Calculated properties

r2SCAN meta-GGA predicts that the (011̄5) surface plane of TiGeF₆ (R3) has a surface formation energy of 0.16 J/m2.
r2SCAN meta-GGA predicts that the (101̄2) surface plane of ThFe₃Hg₂ (P6/mmm) has an electron work function of 3.99 eV.
r²SCAN+rVV10 gives Co3O2(CO3) (Amm2) an atomic volume of 11.8 Å^3/atom.
G0W0 from r²SCAN gives KNa3Ga4Te8 (P21) (against: water) a theoretical QP gap at the G0W0 level of 2.74 eV.
r2SCAN meta-GGA predicts that the (120) surface plane of Hf₃Ge (P4₂/n) has an electron work function of 3.76 eV.
HSE06 hybrid DFT predicts that AgAl₅Se₄S₄ (F4̄3m) has a theoretical smallest direct gap of 2.63 eV and a density of 4.04 g cm⁻³.
r2SCAN meta-GGA predicts that Y₂HfS₅ (C2/c) has a shear modulus μ of 27 GPa and a modulus of elasticity of 71 GPa.
r²SCAN+rVV10 gives SrSc₂Te₄ (Pnma) a shear modulus μ of 26 GPa and a modulus of elasticity of 67 GPa.
r2SCAN meta-GGA predicts that the (112̄0) surface plane of Mg₂Al₆B₂C₅ (R3̄c) has a surface formation energy of 1.32 J/m2.
r2SCAN meta-GGA predicts that Nb2S3 (P-31m) has a formation enthalpy of -1.28 eV per atom.
r2SCAN meta-GGA gives Co2HgAs2 (I4/mmm) a density of 7.50 g cm⁻³, a decomposition energy (negative if stable) of 165 meV/atom, an E_coh of 3.13 eV per atom and a DOS at EF of 0.30 per eV per atom.
r2SCAN meta-GGA gives the (118) surface plane of TiAl₃ (I4/mmm) an electron work function of 4.28 eV.
r2SCAN meta-GGA predicts that MnFe2Co (I4/mmm) has an atomic volume of 11.7 Å^3/atom.
r2SCAN meta-GGA gives LiBa₂Y₂Os₆Si₆ (I4/mmm) a magnetization M of 0.00 μB/atom.
r2SCAN meta-GGA predicts that TiSi17N24 (Pm) has a K0 of 247 GPa.
r²SCAN+rVV10 gives InGaBi₂ (I4̄2d) an A({001})/A_total from the Wulff construction of 0.0 %.
r2SCAN meta-GGA gives Ra₄TiO₆ (Amm2) a density of 8.27 g cm⁻³, a decomposition energy (negative if stable) of 65 meV/atom and an E_coh of 5.40 eV per atom.
r2SCAN meta-GGA predicts that a neutral V_Zn center in Zn₃BeS₄ (R3m) (Zn-rich) has a formation energy of 4.39 eV.
a hydrogen-like model (on r²SCAN+rVV10's band mass) gives a Hf_Ga center in Ga₇As₃O₁₈ (P1̄) (remark: a hydrogen-like estimate) an EC − ED for Hf (HSE06) of 0.02 eV and a HSE06-calculated depth ΔE of the deepest defect level from the closer of Ec and Ev of 0.02 eV.
r²SCAN+U gives Cr₈PaTiSn₇As₇O₄₈ (C2) an atomic volume of 10.5 Å^3/atom.
r²SCAN+rVV10 predicts that NaSnP (P2₁/c) has a formation enthalpy of -0.30 eV per atom.
HSE06 hybrid DFT gives π-phase SnSe a theoretical energy gap of 1.61 eV. As measured, SnSe (cubic pi-SnS type, 64 atoms per cell, P213) has a band gap of 1.28 eV (nanostructure, UV-vis-NIR absorption).
r2SCAN meta-GGA gives the (0001) surface plane of D8₈ Mn₅Si₃ a ΔE_H* (r2SCAN) of -0.71 eV, a ΔE_NH₂* (r2SCAN) of -0.76 eV and a r2SCAN adsorption energy of H relative to that of NH₂ of 0.06 eV.
r2SCAN meta-GGA gives Hf₃Ti (P6̄m2) an atomic volume of 21.1 Å^3/atom.
HSE06 hybrid DFT gives Ba₃Lu(AsO₄)₃ (R3c) a theoretical smallest direct gap of 5.57 eV, a density of 4.69 g cm⁻³ and a decomposition energy (negative if stable) of 36 meV/atom.
r²SCAN+rVV10 predicts that HfCu2As2 (P-3m1) has an atomic volume of 16.7 Å^3/atom.
r²SCAN+U predicts that PrCrO₃ (Pnma) (remark: 4f moments left out) has a largest atom-resolved magnetic moment of 2.38 μB, a saturation magnetisation μ_0M_s of 0.00 T and an energy of the lowest non-ferromagnetic order relative to the ferromagnetic state of -53 meV per magnetic atom. As measured, PrCrO3 (Pnma) has an ordered moment of 2.46 μB (for Cr, 4.2 K).
HSE06 hybrid DFT gives Cr₂SnF₈ (P1̄) a theoretical energy gap of 3.93 eV.
r2SCAN meta-GGA predicts that MgZrRh2 (Fm-3m) has an atomic volume of 16.1 Å^3/atom.
HSE06 hybrid DFT gives Pb₂HfO₆ (Pbcn) a theoretical smallest direct gap of 2.19 eV, a theoretical fundamental gap including spin–orbit effects of 2.20 eV, a density of 9.71 g cm⁻³ and a decomposition energy (negative if stable) of 23 meV/atom.
r2SCAN meta-GGA gives Pb₄Rh₆O₁₉ (I23) an atomic volume of 12.9 Å^3/atom.
r²SCAN+rVV10 predicts that Mg₃CTe (Pm3̄m) has a theoretical energy gap of 1.16 eV.